Simulation summary

When K2Mo3O10 [C2/c] is calculated with DFT-PBE, the volume is 18 Å³/atom. In experiments on it, the volume is 16.02 Å³/atom (diffraction).
We ran HSEsol on LaCuOS [P4/nmm] and found that its calculated band gap is 2.8 eV. Measurements on it find a band gap of 3.14 eV (tetragonal layered LaCuOS-type, powder, optical absorption edge).
When rhombohedral BiFeO3 is calculated with vdW-DF-cx, the bulk modulus is 118 GPa. When it is measured, the bulk modulus is 100 GPa (powder, synchrotron XRD in a diamond anvil cell at room temperature).
We ran OFR2 on C54 TiSi2 and found that its isotropic shear modulus is 118 GPa, its isotropic Young's modulus is 279 GPa, its isotropic Poisson's ratio is 0.186, its elastic constant C11 is 330 GPa, its elastic constant C12 is 26.4 GPa and its elastic constant C13 is 87.4 GPa. Experiment gives it a shear modulus of 116.9 GPa (single crystal, Hill average of Nakamura's measured elastic constants), a Young's modulus of 260 GPa and a Poisson's ratio of 0.188 (single crystal, Hill average of Nakamura's measured elastic constants).
We ran optB86b-vdW on RhAs3 [Im-3] and found that its isotropic shear modulus is 75.5 GPa, its isotropic Young's modulus is 188 GPa, its isotropic Poisson's ratio is 0.244, its elastic constant C11 is 232 GPa, its elastic constant C12 is 67.3 GPa and its elastic constant C13 is 67.3 GPa.
We ran RPBE on triclinic CuWO4 (remark: it relaxed far from the starting structure) and found that its volume is 14 Å³/atom. Experiment gives it a volume of 11.02 Å³/atom (diffraction).
When scheelite-type BaWO4 [I41/a] is calculated with PBEsol, harmonic, on the crystal relaxed again in that (remark: without LO-TO splitting), the top optical phonon is 920 cm-1. In experiments on it, the highest zone-centre phonon is 926 cm⁻¹ (scheelite, single crystal, 300 K, Raman scattering).
When kyawthuite (BiSbO4) [C2/c] is calculated with r2SCANh, the calculated least direct gap is 4.36 eV.
When LaNiC2 [Amm2] is calculated with optB88-vdW, the lattice constant a is 3.983 Å, the lattice constant b is 4.564 Å and the lattice constant c is 6.163 Å. When it is measured, a = 3.956, b = 4.563, c = 6.204 Å (on the paper's own axes).
We ran PBE0 on Sr(N3)2 [Fddd] and found that its calculated band gap is 5.8 eV.
We ran r2SCAN+D4 on Re2C [P6_3/mmc] and found that its bulk modulus is 431 GPa. Experimentally, it has a bulk modulus of 375 GPa (single crystal, single-crystal XRD under compression).
When Ba2BiFeS5 [Pnma] is calculated with RPBE, the spin moment of Fe is 3.35 μB. When it is measured, the ordered moment is 3.78 μB (for Fe, at a low temperature, by neutron diffraction, on a powder).